Simulation summary

formula & space group & case & functional & remark & result & observed \\
\hline
2H-molybdenum ditelluride & - & sheet, 3 monolayers & rev-vdW-DF2 & - & cleavage energy 0.35 J/m2 & - \\
germanium telluride (GeTe) & - & neutral Te-site vacancy (V$_{\mathrm{Te}}$) in a sheet, supercell size: 36 atoms & LAK & - & electron affinity 3.76 eV & - \\
MgZnO$_{2}$(010) & C2/m & 7.5 Å slab & PW91 & - & ionization energy 4.44 eV & - \\
GaAl$_{4}$P$_{5}$ & I-4 & Si-on-P substitution (Si$_{\mathrm{P}}$) (next to 4 Al), 1 in every 15 substituted & PET-OMat-S (machine-learned potential) & - & substitution energy 2.39 eV & - \\
Hf$_{3}$ZrO$_{8}$ & P-4m2 & Ta-on-Hf substitution (Ta$_{\mathrm{Hf}}$) (site 2 of 2), 1 in every 12 substituted & MACE-MPA-0+D3(BJ) (machine-learned potential) & - & substitution energy 1.74 eV & - \\
LaCuSb$_{2}$(100) & P4/nmm & 4.3 Å slab & PBE+D3 & - & density of states within about 0.2 eV of the Fermi level 0.417 states/eV per atom & - \\
CoNiAs$_{2}$(001) & Pnnm & 3.6 Å slab & GGA-PBE & - & surface energy 0.57 J/m2 & - \\
Co$_{2}$Sb & P4/nmm & - & PET-OMat-S (machine-learned potential) & - & shear modulus (Hill average) 38.08 GPa; Young's modulus (Hill average) 101.2 GPa; elastic constant C11 130.0 GPa; elastic constant C12 73.21 GPa; elastic constant C13 77.47 GPa; elastic constant C33 179.3 GPa & - \\
NiRu & P4/mmm & - & AM05 & - & energy of formation 0.17 eV/atom & - \\
PtP2SnSe6 & C2 & sheet, 1 layer & rev-vdW-DF2 & - & ionization energy 5.60 eV & - \\
CuGaI4 & C2/m & - & PBE+D3(BJ) & - & mean distance from I to its 3 nearest neighbours 2.818 Å & - \\
Ge$_{7}$Si & R3m & neutral Si-site vacancy (V$_{\mathrm{Si}}$), 32-atom supercell, Si-rich conditions & MACE-MPA-0 (machine-learned potential) & - & defect formation energy 1.85 eV & - \\
hexagonal tantalum diboride & - & neutral O interstitial (O$_{\mathrm{i}}$), supercell size: 24 atoms & GGA-PBEsol & - & density of states within about 0.4 eV of the Fermi level 0.275 states/eV per atom & - \\
MoCu$_{2}$Al(110) & P4/mmm & 3.9 Å slab & DFT-LDA & - & work function 4.58 eV & - \\
NaBiSSe & R3m & neutral Bi-site vacancy (V$_{\mathrm{Bi}}$), pure-element reservoirs, 28-atom supercell & MACE-MPA-0 (machine-learned potential) & - & defect formation energy 2.97 eV & - \\
titanium disulfide (TiS$_{2}$) & P-3m1 & sheet, thickness 1 layer & GGA-PBE & doubtful & density of states within about 0.2 eV of the Fermi level 0.149 states/eV per atom & - \\
SrAgCoAs2 & P4/nmm & - & GGA-PBE & - & density of states within about 0.2 eV of the Fermi level 0.492 states/eV per atom; shear modulus (Hill average) 40.08 GPa; Young's modulus (Hill average) 102.9 GPa; elastic constant C11 132.6 GPa; elastic constant C12 49.08 GPa; elastic constant C13 54.91 GPa & - \\
fcc palladium(110) & - & 11.0 Å slab & GGA-PBEsol & - & work function 4.86 eV & work function 5.2 eV ((110) face) \\
zinc metastannate (ZnSnO$_{3}$) & C2/m & (001) surface plane, 5.8 Å slab & GGA-PBE & - & electron affinity 5.54 eV & - \\
In$_{3}$Al$_{2}$As$_{4}$Sb(010) & Cm & 6.4 Å slab & HSE06+D3(BJ) & - & ionization energy 5.43 eV & - \\
HfNbCrN3 & P3m1 & neutral Cr vacancy, 24-atom cell & GGA-PBE & - & mean outward shift of the defect site's first shell of neighbours 0.088 Å; largest shift of a host atom 0.143 Å & - \\
K2PdCl6 & Fm-3m & - & GGA-PBE & - & lattice constant a 9.955 Å & a = 9.74 Å (K2PtCl6 type) \\
Sc$_{4}$InAl$_{2}$N$_{7}$ & R3m & O-on-N substitution (O$_{\mathrm{N}}$) (site 6 of 7), 14.3% O doping & GGA-PBE & - & lattice constant a 3.132 Å; lattice constant c 53.55 Å; mean distance from the doped site to its 6 nearest neighbours 2.259 Å; change in volume per atom -0.411 % & - \\
InGaSeTe & R3m & - & PET-OMat-S+D3(BJ) (machine-learned potential) & without LO-TO splitting & top optical phonon 244 cm-1 & - \\